First-principles data

Sn<sub>3</sub>GeSi<sub>2</sub>N<sub>8</sub> (C2), uniaxial [010] strain of -0.8% by PBE => electron effective mass m* 0.20 m_0
magnesium titanium boride (MgTiB<sub>4</sub>) (Pmmm) by SevenNet-0 (machine-learned potential) => mean atomic volume 9 Å³/atom
Ni2GeO4 (Fd-3m), +1.5% biaxial strain in the (001) plane by LDA => largest local magnetic moment (spin contribution) 1.528 μ_B [observed: unstrained Ni2GeO4 (spinel, Fd-3m): ordered moment = 2.2 μB (for Ni, neutron diffraction)]
Na4AsBr (I4/mmm), -3% biaxial strain in the (001) plane, other dimensions held by vdW-DF-C09 => E(ε) − E(0) 7.467 meV/atom, avg. in-plane stress (+ = tension) -1.510 GPa
L12 Pd<sub>3</sub>Fe (Pm-3m) by r²SCAN => mean density of states in a window of roughly ±0.2 eV centred on E<sub>F</sub> 0.596 states/eV per atom, spin polarization near E<sub>F</sub> -52.47 %, G<sub>H</sub> 74.55 GPa, E<sub>VRH</sub> 197.7 GPa, second-order elastic constant C<sub>11</sub> 252.9 GPa, second-order elastic constant C<sub>12</sub> 157.4 GPa [observed: C11 = 206 GPa (L12 ordered (Cu3Au type), 80 K)]
Ga<sub>3</sub>P<sub>2</sub>As (Cc), biaxially strained by -3% in the (001) plane by PET-OMat-S (machine-learned potential) => E(ε) − E(0) 21.58 meV/atom, avg. in-plane stress (+ = tension) -5.505 GPa
barium strontium palladium phosphide (BaSrPd<sub>4</sub>P<sub>4</sub>) (C2/m) by r²SCAN => mean density of states in a window of roughly ±0.2 eV centred on E<sub>F</sub> 0.388 states/eV per atom
SnC (P63mc) by r²SCAN => mean atomic volume 16 Å³/atom